Calculated properties

When CaMoO3 in P21/c is calculated with r2SCAN+U, the elastic stiffness constant C11 is 359 GPa, the elastic stiffness constant C12 is 91.3 GPa, the elastic stiffness constant C13 is 98.4 GPa, the elastic stiffness constant C22 is 258 GPa, the elastic stiffness constant C23 is 161 GPa and the elastic stiffness constant C33 is 300 GPa. When Ba3RhC4 in C2/m is calculated with DFT (r2SCAN), the elastic stiffness constant C44 is 19.1 GPa, the elastic stiffness constant C55 is 27.9 GPa, the elastic stiffness constant C66 is 9.5 GPa, the elastic stiffness constant C15 is -21.8 GPa, the elastic stiffness constant C25 is 9.6 GPa and the elastic stiffness constant C35 is 11.8 GPa. We ran DFT (r2SCAN) on double perovskite La2CuIrO6 in P-1 and found that its elastic stiffness constant C45 is 0.7 GPa, its elastic stiffness constant C46 is -5.5 GPa and its elastic stiffness constant C56 is -1.4 GPa. When RhPd2Sb4 in C2/m is calculated with DFT (r2SCAN), the elastic stiffness constant C46 is 19.8 GPa. When ZrTi4Co5 in P4/mmm is calculated with DFT (r2SCAN), the elastic stiffness constant C11 is 253 GPa, the elastic stiffness constant C12 is 99.5 GPa, the elastic stiffness constant C13 is 102 GPa, the elastic stiffness constant C33 is 263 GPa, the elastic stiffness constant C44 is 80.0 GPa and the elastic stiffness constant C66 is 84.0 GPa. We ran DFT (r2SCAN) on Sr(BF4)2 in C2/m and found that its elastic stiffness constant C44 is 11.9 GPa, its elastic stiffness constant C55 is 31.3 GPa, its elastic stiffness constant C66 is 22.7 GPa, its elastic stiffness constant C15 is 15.6 GPa, its elastic stiffness constant C25 is -9.3 GPa and its elastic stiffness constant C35 is 1.6 GPa. When Cs2KI3 in P-3m1 is calculated with r2SCAN+rVV10, the elastic stiffness constant C11 is 18.2 GPa, the elastic stiffness constant C12 is 6.3 GPa, the elastic stiffness constant C13 is 10.6 GPa, the elastic stiffness constant C33 is 16.3 GPa, the elastic stiffness constant C44 is 10.6 GPa and the elastic stiffness constant C14 is 5.7 GPa. When C18H18Cl2N2O2 in P-1 is calculated with r2SCAN+rVV10, the elastic stiffness constant C44 is 5.0 GPa, the elastic stiffness constant C55 is 6.0 GPa, the elastic stiffness constant C66 is 6.9 GPa, the elastic stiffness constant C14 is 0.8 GPa, the elastic stiffness constant C15 is 0.7 GPa and the elastic stiffness constant C16 is 0.4 GPa. When CrN (Fm-3m) is measured, the C11 is 540 GPa (film, X-ray diffraction strain analysis of a polycrystalline coating). We ran DFT (r2SCAN) on rock salt CrN in Fm-3m and found that its elastic stiffness constant C11 is 609 GPa, its elastic stiffness constant C12 is 97.7 GPa and its elastic stiffness constant C44 is 161 GPa. When RbInI4 in R3c is calculated with r2SCAN+rVV10, the elastic stiffness constant C11 is 13.4 GPa, the elastic stiffness constant C12 is 7.2 GPa, the elastic stiffness constant C13 is 6.3 GPa, the elastic stiffness constant C33 is 14.7 GPa, the elastic stiffness constant C44 is 3.0 GPa and the elastic stiffness constant C14 is 2.6 GPa. When YVSe4 in P-1 is calculated with r2SCAN+rVV10, the elastic stiffness constant C11 is 56.9 GPa, the elastic stiffness constant C12 is 9.9 GPa, the elastic stiffness constant C13 is 13.3 GPa, the elastic stiffness constant C22 is 44.8 GPa, the elastic stiffness constant C23 is 6.8 GPa and the elastic stiffness constant C33 is 28.9 GPa. We ran DFT (r2SCAN) on LaTiNbGe2 in I-4m2 and found that its elastic stiffness constant C11 is 141 GPa, its elastic stiffness constant C12 is 99.9 GPa, its elastic stiffness constant C13 is 67.5 GPa, its elastic stiffness constant C33 is 190 GPa, its elastic stiffness constant C44 is 80.9 GPa and its elastic stiffness constant C66 is 65.8 GPa. We ran DFT (r2SCAN) on Ba2RhIn2 in C2/m and found that its elastic stiffness constant C44 is 17.3 GPa, its elastic stiffness constant C55 is 17.2 GPa, its elastic stiffness constant C66 is 10.5 GPa, its elastic stiffness constant C15 is 1.0 GPa, its elastic stiffness constant C25 is 6.2 GPa and its elastic stiffness constant C35 is 0.9 GPa. We ran DFT (r2SCAN) on Ru2Sb3P in Pm and found that its elastic stiffness constant C46 is -0.3 GPa. We ran DFT (r2SCAN) on Ba4Zn3 in R-3m and found that its elastic stiffness constant C11 is 32.1 GPa, its elastic stiffness constant C12 is 11.7 GPa, its elastic stiffness constant C13 is 10.0 GPa, its elastic stiffness constant C33 is 30.0 GPa, its elastic stiffness constant C44 is 10.9 GPa and its elastic stiffness constant C14 is 1.5 GPa. We ran DFT (r2SCAN) on La6In2Al in P-62m and found that its elastic stiffness constant C11 is 55.6 GPa, its elastic stiffness constant C12 is 32.4 GPa, its elastic stiffness constant C13 is 31.2 GPa, its elastic stiffness constant C33 is 55.9 GPa and its elastic stiffness constant C44 is 18.5 GPa.